DFT results

We ran DFT-r2SCAN on monoclinic CdHg4ZnS6 (cadmium mercury zinc sulfide) [Cm] and found that its V/N is 24.7 Å3/atom.
When AgAlSeS [I212121] is calculated with DFT-PBEsol, the V/N is 22.3 Å3/atom.
We ran DFT-HSE06 on MgHgSe2 [Pna21] and found that its V/N is 27.9 Å3/atom.
We ran DFT-r2SCAN on hexagonal intermetallic LaV6Sn6 [P6/mmm] and found that its V/N is 18.9 Å3/atom.
We ran r²SCAN+D3(BJ) on Bi2Sb4SeTe8 [C2/m] and found that its V/N is 32.9 Å3/atom.
When MgBeZn2Te4 [P3m1] is calculated with DFT-HSE06, the V/N is 28.5 Å3/atom.
When TiW2Re4 [I4mm] is calculated with DFT-r2SCAN, the V/N is 15.2 Å3/atom.
When tetragonal intermetallic MoNi6Zn [P4/mmm] is calculated with DFT-PBEsol, the V/N is 11.2 Å3/atom.
When monoclinic La5AsP3Sb [Cm] is calculated with DFT-PBEsol, the V/N is 28.3 Å3/atom.
When monoclinic Hf2Zr3BN4 [C2/m] is calculated with DFT-PBEsol, the V/N is 12.1 Å3/atom.
When orthorhombic intermetallic Zr5In [Cmmm] is calculated with DFT-r2SCAN, the V/N is 22.8 Å3/atom.
When orthorhombic intermetallic RhCu6Ag2 [Imm2] is calculated with DFT-HSE06, the V/N is 13.5 Å3/atom.
When tetragonal intermetallic MgZr2In [P4/mmm] is calculated with PET-OMat-S (machine-learned potential), the V/N is 21.9 Å3/atom.
We ran r²SCAN+rVV10 on triclinic BiSb3P4S4 [P1] and found that its V/N is 26.6 Å3/atom.
When monoclinic Nb2Mo2S3Se5 [Cm] is calculated with rVV10, the V/N is 20.9 Å3/atom.
We ran DFT-HSE06 on CaHfS3 [Pnma] and found that its V/N is 21.9 Å3/atom.
We ran SevenNet-0 (machine-learned potential) on tetragonal Ca2MgInO (calcium magnesium indium oxide) [P4/mmm] (remark: doubtful: it relaxed to a cell whose proportions differ from the given one's by over 8%) and found that its V/N is 21.0 Å3/atom.
We ran DFT-PBEsol on rhombohedral Pd3Te2 (palladium telluride) [R32] and found that its V/N is 20.8 Å3/atom.
When RbNaMgO2 [C2/c] is calculated with DFT-HSE06, the V/N is 15.9 Å3/atom.
When tetragonal intermetallic V4Pd5 [I4/mmm] is calculated with MACE-MPA-0 (machine-learned potential), the V/N is 14.5 Å3/atom.
When orthorhombic Ag4Cd2SnPbTe8 [Amm2] is calculated with SevenNet-l3i5 (machine-learned potential), the V/N is 35.7 Å3/atom.
When cubic BaB6 (barium boride) [Pm-3m] is calculated with PET-OMat-S (machine-learned potential), the V/N is 11.2 Å3/atom. In experiments on it, the volume is 11.11 Å³/atom (diffraction).
We ran PET-OMat-S (machine-learned potential) on hexagonal PtSn and found that its V/N is 20.8 Å3/atom. Experimentally, it has a volume of 19.91 Å³/atom (diffraction).
We ran PET-OMAD-S+D3(BJ) (machine-learned potential) on monoclinic Bi2STeCl2 [Cm] and found that its V/N is 28.0 Å3/atom.